## B2 FeV, -1.5% equibiaxial strain in (001)
DFT (PBEsol) results
net magnetization: 0.38 μ_B/atom
experiment: unstrained FeV (CuZn type, Pm-3m): saturation moment per atom = 0.49 μB (0 K, ordered state)

## VPt3 in Pm-3m
DFT-LDA results
net magnetization: 0.31 μ_B/atom
experiment: saturation moment per atom = 0.025 μB (4.2 K, high-field magnetization to 150 kOe)

## CaMnS3 in P63mc, on the lattice of SrMnS3
DFT (PBE) results
net magnetization: 0.59 μ_B/atom

## tetragonal CoPdCaSb₂ in No. 119, lattice fixed to that of CaPdCoAs₂
optB88-vdW results
net magnetization: 0.00 μ_B/atom

## FeCo2 in P-6m2, +2.4% biaxial strain in the (0001) plane, other dimensions held
DFT (PBEsol) results
net magnetization: 1.80 μ_B/atom

## LiMnC2O6 in R32
SCAN results
net magnetization: 0.40 μ_B/atom

## MnCoPd3Cu3 in Pmm2
DFT (PBEsol) results
net magnetization: 0.87 μ_B/atom

## antiperovskite AlGd₃C, +1% equibiaxial strain in (001)
r2SCAN meta-GGA results
net magnetization: 4.25 μ_B/atom

## Mo2MnSi in Fm-3m
DFT (PBEsol) results
remark: not the ground state
net magnetization: 0.38 μ_B/atom

## cubic MoNiPb₂O₆ in No. 225
PBE+U results
net magnetization: 0.20 μ_B/atom

## orthorhombic PdNiRu in No. 42
DFT (PBE) results
net magnetization: 0.28 μ_B/atom

## Cu2F3 in R-3c, on the lattice of Ag2F3
DFT (PBEsol) results
net magnetization: 0.20 μ_B/atom